DFT results

| compound | space group | experimental value | functional | result |
|---|---|---|---|---|
| LiZn2BS4 | Pmc21 | - | r²SCAN | total magnetic moment per atom 0.00 μB per atom |
| ScSb3Se6 | P21/c | - | r2SCAN+rVV10 | ΔE_f -0.69 eV/atom |
| Ba2NF | R-3m | - | G0W0 from r2SCAN | bandgap calculated with G0W0 2.09 eV |
| 3R-silver nickel oxide | - | volume 11.45 Å³/atom (diffraction) | r²SCAN | V/N 11.3 A^3/atom |